Computed values

HfZrVTe6 (R3) / r2SCAN+D3(BJ) / formation energy: -0.81 eV/atom
Ag2InGaGeO6 (C2) / DFT-r2SCAN / median energy of the optical transitions: 7.833 eV
TiV<sub>2</sub>N (#129), using the ZrV<sub>2</sub>N cell parameters / DFT-PBEsol / bulk modulus: 135 GPa
RbYIn<sub>2</sub>Cl<sub>6</sub> (#146) / DFT-r2SCAN (remark: doubtful: it relaxed to a cell whose proportions differ from the given one's by over 8%) / formation energy: -1.88 eV/atom
C8H26Al2N4 (P-1) / rVV10 (remark: doubtful: the cell isn't fully relaxed) / hole mass (harmonic mean over directions): 3.117 m_e
LiYO<sub>2</sub> (#129) / MACE-MPA-0+D3(BJ) (machine-learned potential) / formation energy: -2.95 eV/atom
NaAlSi (P4/nmm), -2% biaxial strain in the (001) plane / DFT-PBEsol (remark: without LO-TO splitting) / highest zone-center phonon frequency: 413 cm-1
Ba<sub>2</sub>OsBiO<sub>6</sub> (#148) / DFT-HSE06 / calculated band gap: 2.10 eV
ZnMn2TiO6 (R3) / DFT-HSE06 / calculated band gap: 2.64 eV
NpSn<sub>3</sub> (#221), biaxially strained by +1.5% in the (001) plane / DFT-HSE06 / calculated band gap: 0.00 eV; vs experiment: unstrained NpSn3 (Pm-3m): band gap = 0 eV (a metal, no gap)
O₂PbS₂SrZn₂ (P3m1), +1.2% axial strain in the [112̄0] direction / rev-vdW-DF2 / onset of strong absorption (10 per μm): 2.980 eV / reflectance at 589 nm: 23.46 % / refractive index at 589 nm: 2.879 / extinction coefficient at 589 nm: 0.003 / refractive index at 193 nm: 2.115 / extinction coefficient at 193 nm: 1.782
Na<sub>2</sub>GeI<sub>4</sub> (#139) / evGW0@r2SCAN / calculated band gap: 1.45 eV
ZnAs<sub>2</sub>Te (#160), biaxially strained by +0.5% in the (0001) plane / HSE06+D3 / lattice constant a: 4.008 Å / lattice constant c: 21.39 Å / density: 5.741 g/cm³ / mean distance to the nearest neighbour: 2.526 Å / shortest distance from As to its first shell of neighbours: 2.461 Å / longest distance from As to its first shell of neighbours: 2.586 Å
LiLu2NbO6 (P21/c) / WC / calculated band gap: 3.45 eV
Rh<sub>3</sub>Ni<sub>3</sub>Ru<sub>2</sub>Al<sub>8</sub> (#123), P4/mmm-ordered, unlike-pair fraction 67% / PET-OMat-S (machine-learned potential) / formation energy: -0.82 eV/atom
Zr<sub>2</sub>S (#194) / r2SCAN+SOC / formation energy: -1.25 eV/atom